DFT results

Ni2RhPt (space group P4/mmm)
functional: r2SCAN
volume: 12.8 Å³/atom

CsCl-type MgRh (space group Pm-3m)
functional: r2SCAN
volume: 14.8 Å³/atom
measured: volume = 14.88 Å³/atom (diffraction)

Cu3VTe2Se2 (space group Cmm2)
functional: r²SCAN+rVV10
volume: 23.1 Å³/atom

Ir2In3 (space group I4/mmm)
functional: r2SCAN
volume: 18.5 Å³/atom

Zn9Se8Cl2 (space group Pm)
functional: r²SCAN+rVV10
volume: 23.0 Å³/atom

Cu3O2 (space group R-3m)
functional: r2SCAN
volume: 12.6 Å³/atom

SrPt2Si2 (space group P4/nmm)
functional: r2SCAN
volume: 18.3 Å³/atom

KSn2I4Br (space group P2_1/c)
functional: r2SCAN
volume: 40.1 Å³/atom

LiY2SbO6 (space group R3)
functional: r2SCAN
volume: 12.8 Å³/atom

ternary skutterudite Rh2Ge3Se3 (space group R-3)
functional: r2SCAN
volume: 19.8 Å³/atom

Zn15Sn8GeSi8P32 (space group P-4)
functional: r²SCANh
volume: 20.8 Å³/atom

Ti10Si3B17 (space group P-3m1)
functional: r2SCAN
volume: 9.6 Å³/atom